Q: What does HSE06 give for Cu2V3W(PO4)6 (space group P1)?
A: The calculated band gap is 0.00 eV.

Task: estimate the HSE06 result for Cs2Li2TiO4 (space group P-1).
Answer: calculated band gap 5.58 eV

Q: What does HSE06 give for CsW3Cl9 (space group P-3)?
A: The calculated band gap is 1.40 eV.

Q: What does HSE06 give for chromium tantalate (CrTaO4) (space group I41md)?
A: The calculated band gap is 4.03 eV.
When CrTaO4 (alloy, P42/mnm) is measured, the band gap is 2.82 eV (UV-vis diffuse reflectance).

Q: What does HSE06 give for NaSrYH6 (space group P3)?
A: The calculated band gap is 4.06 eV.

Q: What does r2SCAN give for NiIr2Pd (space group R-3m)?
A: The calculated band gap is 0.00 eV.

Task: estimate the r2SCAN+U result for Tl2CuZnF6 (space group I4/mmm).
Answer: calculated band gap 2.21 eV

Task: estimate the HSE06 result for Sr2IrN (space group P4/mmm).
Answer: calculated band gap 0.00 eV

Q: What does r2SCAN give for Sr3Pt2In3 (space group C2/m)?
A: The calculated band gap is 0.00 eV.

Task: estimate the r2SCAN result for Y3ZnGa (space group Cmcm).
Answer: calculated band gap 0.00 eV

Task: estimate the HSE06 result for Na3Tb2YTe6 (space group C2/m) (remark: 4f levels left out).
Answer: calculated band gap 1.78 eV

Task: estimate the HSE06 result for Cs2Mg(SCN)4·2H2O (space group C2/c).
Answer: calculated band gap 5.11 eV

Q: What does r2SCAN+rVV10 give for SrBi5 (space group Cmmm)?
A: The calculated band gap is 0.00 eV.

Q: What does HSE06 give for Na4GaIr3S8 (space group R-3m)?
A: The calculated band gap is 2.30 eV.

Task: estimate the HSE06 result for SrCa7Mn5Ti3O23 (space group P1).
Answer: calculated band gap 0.00 eV

Task: estimate the HSE06 result for TlCeS2Cl (space group P21/m).
Answer: calculated band gap 1.70 eV

Q: What does r2SCAN give for Ca2LaTaO6 (space group R-3)?
A: The calculated band gap is 4.31 eV.

Q: What does HSE06 give for Na3TcN3 (space group P21/c)?
A: The calculated band gap is 2.35 eV.

Task: estimate the r2SCAN+rVV10 result for C12H28B10Si2 (space group C2/m).
Answer: calculated band gap 4.55 eV

Q: What does HSE06 give for TlTmTe2 (space group R-3m) (remark: 4f levels left out)?
A: The calculated band gap is 0.96 eV.

Task: estimate the HSE06 result for Ba2CoO4 (space group Pnma).
Answer: calculated band gap 3.19 eV

Q: What does HSE06 give for Cs4La3BiS8 (space group R-3m)?
A: The calculated band gap is 3.10 eV.

Q: What does HSE06 give for C22H28MnN4O6 (space group P-1)?
A: The calculated band gap is 3.77 eV.

Q: What does HSE06 give for SrTi2F10 (space group C2/c)?
A: The calculated band gap is 6.10 eV.

Q: What does r2SCAN give for LiCe4OS6 (space group P63mc)?
A: The calculated band gap is 0.00 eV.

Task: estimate the HSE06 result for CrTaF6 (space group Fm-3m).
Answer: calculated band gap 0.90 eV

Task: estimate the HSE06 result for NaAg2Br2Cl (space group Cmc21).
Answer: calculated band gap 3.28 eV

Q: What does HSE06 give for Cs2NaSe2 (space group C2/m)?
A: The calculated band gap is 2.13 eV.

Q: What does HSE06 give for C8H3NOS2 (space group P21/c)?
A: The calculated band gap is 3.58 eV.

Q: What does HSE06 give for EuAuAs (space group P63/mmc)?
A: The calculated band gap is 0.00 eV.
In experiments on it, the band gap is 0 eV (metallic, no gap).

Task: estimate the HSE06 result for Th5GeS4 (space group Immm).
Answer: calculated band gap 0.00 eV

Q: What does HSE06 give for Na2MgCl4 (space group Pbam)?
A: The calculated band gap is 6.40 eV.